r²SCAN run on SrBi4Ti4O15 (Cmc2_1) finished: elastic constant (C44) = 30.5 GPa, elastic constant (C55) = 69.8 GPa, elastic constant (C66) = 74.1 GPa
r2SCAN+rVV10 run on BiSn4TeSe2 (P2/m) finished: interband ε2 (3 eV) = 14, interband ε2 (5 eV) = 3.1
r2SCAN+rVV10 run on Mg(CH2N5)2·4H2O (P-1) finished: formation energy = -0.55 eV/atom
r2SCAN+rVV10 run on C8H11NO3S2 (P-1) finished: electron mass (at 4° from a) = 1.7 m_e, electron mass (at 17° from b) = 16 m_e, electron mass (at 6° from the normal to the ab plane) = 43 m_e
r²SCAN run on Ra2SrReO6 (R-3) finished: field gradient Vzz (Re) = -20.9 ×10²¹ V/m², field gradient's asymmetry (Re) = 0.00, quadrupole coupling size (Re) = 981 MHz, highest NQR line (Re) = 294 MHz, field gradient Vzz (O) = -1.45 ×10²¹ V/m², field gradient's asymmetry (O) = 0.79
r2SCAN+rVV10 run on C4H7CuNO5 (P2_1/c) finished: effective density of valence states at 300 K = 6e+20 per cm³, distance to the next valence band of its spin = 0.00 eV, distance to the valence top of the other spin = 0.04 eV
r2SCAN+rVV10 run on C7H5NdO7S (P-1) finished: volume = 10.7 Å³/atom [experimental value: volume 10.90 Å³/atom (293 K, diffraction)]
r2SCAN+U run on Sr4CuMn2O9 (P1) finished: other spins edge below the valence band top = 0.37 eV, other spins edge above the conduction band bottom = 0.62 eV
r²SCAN run on LaY2Al (P4/mmm) finished: elastic constant (C11) = 73.9 GPa, elastic constant (C12) = 12.8 GPa, elastic constant (C13) = 38.3 GPa, elastic constant (C33) = 53.2 GPa, elastic constant (C44) = 47.7 GPa, elastic constant (C66) = 34.9 GPa
r²SCAN run on TiPtZn (P-62m) finished: mean Bader charge (Ti) = 1.43 e, mean Bader charge (Pt) = -1.51 e, mean Bader charge (Zn) = 0.08 e
r²SCAN run on CaAu7In2Si2 (C2/m) finished: permittivity at 633 nm (ε1) = -11, permittivity at 633 nm (ε2) = 19
r²SCAN run on Mg3Zn2Ga (Cmmm) finished: states at the Fermi level = 0.32 per eV per atom
r2SCAN+rVV10 run on CsK2Na3Cl6 (C2/m) finished: hole mass (along c) = 0.93 m_e, hole mass (along b) = 4.3 m_e, hole mass (normal to the bc plane) = 30 m_e
r²SCAN run on Zr4MoPt (F-43m) (remark: metallic, and in good metals electrons carry most of the heat) finished: bulk over shear modulus = 3.44, longitudinal sound speed = 4.64 km/s, transverse sound speed = 2.12 km/s, mean sound speed = 2.39 km/s, Debye temperature = 257 K, minimum lattice thermal conductivity = 0.64 W/(m K)
r²SCAN run on HfNi4Au (F-43m) finished: colour CIELAB (L*) = 83, colour CIELAB (a*) = 0.00, colour CIELAB (b*) = 16, colour CIELAB (C*) = 16
HSE06 run on C10H11NO4 (P-1) finished: calculated least direct gap = 3.78 eV, calculated band gap with spin-orbit coupling = 3.78 eV